First-principles data

We ran MS0 on SrAg2SnS4 in I222, orthorhombic (-0.8% axial strain in the [010] direction) and found that its volume is 24.6 Å³/atom.

When C8H6I4 in P-1 (at 6 GPa) is calculated with PET-OMAD-S+D3(BJ) (machine-learned potential), the volume is 12.4 Å³/atom.

We ran PET-OMat-S (machine-learned potential) on Si7C in Pmm2, orthorhombic and found that its volume is 17.5 Å³/atom.

When Ca4Zr3O10 in I4/mmm, tetragonal (at 6 GPa) is calculated with PET-OMat-S (machine-learned potential), the volume is 13.8 Å³/atom.

We ran r2SCAN meta-GGA on Co4Al2Si3Ge in Cm, monoclinic (at 10 GPa) and found that its volume is 11.7 Å³/atom.

We ran DFT (PBEsol) on LaPd4Al3 in C2/m (-2% biaxial strain in the (0001) plane) (remark: doubtful: it relaxed to a cell whose proportions differ from the given one's by over 8%) and found that its volume is 17.0 Å³/atom.

We ran rev-vdW-DF2 on 1T-MnTe2 and found that its volume is 25.1 Å³/atom. In the lab, MnTe2 (Pa-3) shows a volume of 27.89 Å³/atom (diffraction).

When MoReS2Te2 in Imm2, orthorhombic (biaxially strained by +0.8% in the (001) plane) is calculated with SevenNet-0 (machine-learned potential), the volume is 23.1 Å³/atom.

We ran GFN1-xTB (tight binding) on Ga3AlPAs3 in P3m1 and found that its volume is 23.0 Å³/atom.

We ran PET-OMat-S (machine-learned potential) on Zn3CuO in Pm-3m, cubic and found that its volume is 14.1 Å³/atom.

We ran SCAN+rVV10 on GeC2N4 in Pn-3m, cubic and found that its volume is 22.9 Å³/atom.

We ran optB88-vdW on Rb3NaAg2Bi2 in Pm, monoclinic and found that its volume is 36.5 Å³/atom.

We ran r2SCAN meta-GGA on Zn4Sn3SiAs8 in C2, monoclinic and found that its volume is 24.4 Å³/atom.

We ran SevenNet-0 (machine-learned potential) on K2NiF4-type Sr2TiO4 and found that its volume is 14.0 Å³/atom. As measured, it has a volume of 13.58 Å³/atom (diffraction).

When CsPbSb in P63mc, hexagonal is calculated with TPSS, the volume is 44.6 Å³/atom.

When V3Se4Te2 in P3m1, trigonal is calculated with rev-vdW-DF2, the volume is 22.2 Å³/atom.

We ran DFT (PBEsol) on ordered Ga0.4Sc0.6N in C2/m, monoclinic and found that its volume is 10.5 Å³/atom.

We ran DFT (PBEsol) on Ru4Ni3 in I4/mmm, tetragonal and found that its volume is 12.2 Å³/atom.

We ran r2SCAN meta-GGA on VCo2Si3 in R3m (+0.5% uniaxial strain along [0001]) and found that its volume is 12.9 Å³/atom.

We ran DFT (PBE) on tetragonal BaFe2As2 in I4/mmm and found that its volume is 20.2 Å³/atom. Experimentally, it has a volume of 20.43 Å³/atom (293 K, diffraction).

When Ba3Ge4 in Immm, orthorhombic (at 4.5 GPa) is calculated with PET-OMAD-S (machine-learned potential), the volume is 26.8 Å³/atom. When Ba3Ge4 (Cmmm) at ambient pressure is measured, the volume is 31.12 Å³/atom (diffraction).

When Si2HCl5 in P21/c, monoclinic (at 1.5 GPa) is calculated with r2SCAN+D3(BJ)-ATM, the volume is 23.1 Å³/atom.

When Sn2PtTe6 in P-3m1 is calculated with r2SCAN+rVV10, the volume is 29.7 Å³/atom.

When Aurivillius-phase BaBi2Ta2O9 in I4/mmm, tetragonal is calculated with DFT (PBEsol), the volume is 13.6 Å³/atom. When it is measured, the volume is 14.09 Å³/atom (diffraction).